We ran PBE on Ni3S2 (R32) (remark: doubtful: it includes the strain energy of another functional's geometry) and found that its formation energy is -0.36 eV per atom. As measured, it has a formation enthalpy of -216 kJ/mol (298.15 K, high-temperature oxide-melt solution calorimetry). We ran PBE+D3(BJ) on LiAlS2 (R3m) (remark: doubtful: it includes the strain energy of another functional's geometry) and found that its formation energy is -1.25 eV per atom. When delafossite copper indium oxide (R-3m) is calculated with PBE, the formation energy is -1.11 eV per atom. When Fe2P-type Pt2Ge is calculated with LDA (remark: doubtful: it includes the strain energy of another functional's geometry), the formation energy is -0.36 eV per atom. When Ga2AlAs2Sb (P3m1) is calculated with PBEsol, the formation energy is -0.25 eV per atom. We ran MACE-MPA-0 (machine-learned potential) on ordered Cd0.5Zn0.5O (Pmmm) and found that its formation energy is -1.25 eV per atom. We ran PET-MAD-S 1.6 (machine-learned potential) on Al6P3SbAs2 (Pm) and found that its formation energy is -0.58 eV per atom. We ran MACE-MPA-0 (machine-learned potential) on ordered Hf0.5Zr0.25Ti0.25O2 (P2) and found that its formation energy is -3.53 eV per atom. We ran PBEsol on ordered Cd0.8Hg0.2Te (Imm2) and found that its formation energy is -0.33 eV per atom. We ran PBEsol on CdGePAs (R3m) and found that its formation energy is 0.10 eV per atom. We ran PBE on Rb2Mg8YLuSb8 (C2/m) and found that its formation energy is -0.55 eV per atom. We ran MACE-MPA-0+D3(BJ) (machine-learned potential) on a 2D sheet of Ga3Te2Se (Cm) (1 ML) and found that its formation energy is -0.31 eV per atom. When a 2D sheet of Sb2S3 (antimony trisulfide) (R-3m) (1 ML) is calculated with PBE+D3(BJ), the formation energy is -0.29 eV per atom. When SrCaSn (Pnma) is calculated with revTPSS (remark: doubtful: it includes the strain energy of another functional's geometry), the formation energy is -0.73 eV per atom. When Cs2PtI6 (cesium platinum iodide) (Fm-3m) is calculated with PBEsol, the formation energy is -1.05 eV per atom. When a 2D sheet of In2Te5 (diindium pentatelluride) (Cmc21) (1 ML) is calculated with rev-vdW-DF2, the formation energy is -0.09 eV per atom. When LiTaO3 (Cmcm) is calculated with PBEsol, the formation energy is -2.60 eV per atom. Experimentally, LiTaO3 (hexagonal, R3c) has a formation enthalpy of -1419.2 kJ/mol (298 K). When HfVB4 (Immm) is calculated with PBEsol (remark: doubtful: it includes the strain energy of another functional's geometry), the formation energy is -0.88 eV per atom. When As2O3 (Fdd2) is calculated with MACE-MPA-0 (machine-learned potential) (remark: doubtful: it includes the strain energy of another functional's geometry), the formation energy is -1.34 eV per atom. In experiments on As4O6 (monoclinic, P21/c), the formation enthalpy is -312.8 kcal/mol (298 K). We ran PBEsol on ordered Cd0.5Zn0.5Se (R3m) and found that its formation energy is -0.59 eV per atom. When CSi4 (C2/m) is calculated with LDA (remark: doubtful: it includes the strain energy of another functional's geometry), the formation energy is 0.37 eV per atom. We ran r2SCAN+D3(BJ) on Hf4TiSnS12 (P-1) and found that its formation energy is -1.59 eV per atom. We ran MACE-MPA-0 (machine-learned potential) on ordered Mg0.5Zn0.5GeO3 (C2/c) and found that its formation energy is -2.01 eV per atom. When ordered CuIn0.5Ga0.5O2 (P-3m1) is calculated with PBEsol, the formation energy is -1.25 eV per atom. When CaNi2Si2 (I4/mmm) is calculated with PET-OMat-S (machine-learned potential), the formation energy is -0.65 eV per atom. We ran optB88-vdW on LaIrCd (P-62m) (remark: doubtful: it includes the strain energy of another functional's geometry) and found that its formation energy is -0.61 eV per atom. When NaLiTa2O6 (R3) is calculated with rSCAN (remark: doubtful: it includes the strain energy of another functional's geometry), the formation energy is -2.94 eV per atom. We ran PBE on CuPt-ordered InP0.5As0.5 (R3m) (remark: doubtful: it includes the strain energy of another functional's geometry) and found that its formation energy is -0.24 eV per atom. We ran LDA on PbSO3 (P21/m) (remark: doubtful: it includes the strain energy of another functional's geometry) and found that its formation energy is -1.65 eV per atom. In the lab, PbSO3 (phase not stated) shows a formation enthalpy of -669.9 kJ/mol (298 K). We ran LDA on ScNbSi4 (Amm2) (remark: doubtful: it includes the strain energy of another functional's geometry) and found that its formation energy is -0.59 eV per atom. When HfCoNiSi2 (I-4m2) is calculated with PBE, the formation energy is -0.72 eV per atom. We ran r2SCAN+D3(BJ) on Mg2Cd3ZnO6 (C2/m) (remark: doubtful: it includes the strain energy of another functional's geometry) and found that its formation energy is -1.88 eV per atom.